{"compound": "Al5CuMoW", "space_group": "P4/mmm", "system": "Vac_Cu^0 center, supercell size: 32 atoms, reference: pure elements", "method": "r²SCAN+rVV10", "remark": "doubtful: it includes the strain energy of another functional's geometry", "formation energy [eV]": 1.62}
{"compound": "alpha-molybdenum diboride", "system": "(11-20) surface plane, film thickness 10.6 Å", "method": "PBEsol", "density of states within about 0.2 eV of the Fermi level [states/eV per atom]": 0.511}
{"compound": "tin dioxide", "space_group": "P3221", "system": "(0001) surface plane, film thickness 8.3 Å", "method": "PBE+D3", "surface energy [J/m²]": 0.76}
{"compound": "HfY2GeO7", "space_group": "Cm", "system": "(010) surface plane, film thickness 9.3 Å", "method": "PBE", "ionization energy [eV]": 5.75}
{"compound": "Ti2WSi6", "space_group": "C2/m", "system": "(100) surface, 8.1 Å film", "method": "PW91", "work function [eV]": 4.22}
{"compound": "MnNbGe4", "system": "(100) film, thickness ≈ 8 Å, indexed as {001} in the underlying tetragonal cell, Pb substituted for the outermost Ge", "method": "WC", "work function [eV]": 4.31}
{"compound": "silica", "space_group": "P6322", "system": "Vac_O^0 center (site 2 of 2), periodic cell with 36 atoms", "method": "HSEsol", "theoretical widest gap near the Fermi level [eV]": 6.857, "theoretical gap between filled and empty levels [eV]": 6.857, "observed": "undoped SiO2 (phase not stated): band gap = 9.0 eV (indirect)"}
{"compound": "ordered W0.5Mo0.5S0.5Se1.5", "space_group": "Cm", "system": "Mo_i^0 center, supercell size: 24 atoms, reference: pure elements", "method": "PBE+D3(BJ)", "formation energy [eV]": 2.88}
{"compound": "Pb3SnSe4", "space_group": "Pm-3m", "method": "AM05", "highest zone-centre vibration of the computed cell [cm⁻¹]": 91.87}
{"compound": "Ta2NbC3", "space_group": "Immm", "method": "RPBE", "density of states within about 0.2 eV of the Fermi level [states/eV per atom]": 0.317}
{"compound": "AuRbI3", "space_group": "C2/m", "system": "(100) surface plane, film thickness 11.7 Å", "method": "HSE06@PBE", "theoretical band gap [eV]": 1.24, "observed": "bulk AuRbI3 (distorted double perovskite, monoclinic, C2/m): band gap = 1.11 eV (powder absorption spectroscopy)"}
{"compound": "Sc2InBN4", "space_group": "Cm", "system": "(010) surface plane, film thickness 8.6 Å", "method": "PBE", "remark": "doubtful: the cells may differ in a second way, such as a distortion that only some of them made, so their differences needn't come from the stated change", "electron affinity [eV]": 2.57}
{"compound": "Ti2HfGeO8", "space_group": "Cmm2", "method": "PBE0", "theoretical widest gap near the Fermi level [eV]": 4.000, "theoretical gap between filled and empty levels [eV]": 4.000}
{"compound": "ordered Si0.5Ge0.4Sn0.1", "space_group": "R3m", "system": "Sb_Ge center (next to 4 Si), 25% Sb-doped", "method": "LDA", "density of states within about 0.4 eV of the Fermi level [states/eV per atom]": 0.348}
{"compound": "BeHgCdTe3", "space_group": "P3m1", "system": "(11-20) surface plane, film thickness 8.9 Å", "method": "PBE", "ionization energy [eV]": 5.21}
{"compound": "ordered Al0.5In1.5PO5", "space_group": "P1", "method": "r2SCAN", "remark": "doubtful", "hole mass (harmonic mean over directions) [m_e]": 2.849}
{"compound": "AsNbS4", "space_group": "Cm", "method": "LDA", "density of states within about 0.2 eV of the Fermi level [states/eV per atom]": 0.176}
{"compound": "ordered Ta0.5Nb1.5VC3", "space_group": "C2/m", "system": "(100) surface plane, film thickness 9.2 Å", "method": "LDA", "density of states within about 0.2 eV of the Fermi level [states/eV per atom]": 0.461}
{"compound": "PdSbSe", "space_group": "P213", "system": "(001) surface plane, film thickness 12.6 Å", "method": "PBE", "work function [eV]": 4.69}
{"compound": "ordered SnS1.25Te0.25Se0.5", "space_group": "Cm", "method": "r2SCAN", "energy of mixing from Sn4S5Se3 and Sn4S5Te3 in the R3m structure [meV/atom]": 3.672}
{"compound": "4H-tin disulfide", "system": "sheet, layer count 1", "method": "HSE06", "theoretical smallest direct gap [eV]": 2.746, "observed": "bulk SnS2 (P-3m1): smallest direct gap = 2.88 eV (optical measurement)"}
{"compound": "ilmenite-type lithium niobate", "system": "(0001) surface plane, film thickness 9.5 Å", "method": "r²SCAN+rVV10", "electron affinity [eV]": 2.53, "observed": "LiNbO3 (R3c): electron affinity = 1.5 eV"}
{"compound": "B3 aluminum phosphide", "method": "PBE+rVV10L", "highest zone-centre vibration of the computed cell [cm⁻¹]": 429.6}
{"compound": "α-Al2O3", "space_group": "R-3c", "system": "P substituting for O, 1 in 24", "method": "r2SCAN", "remark": "doubtful: it includes the strain energy of another functional's geometry", "substitution energy [eV]": 10.81}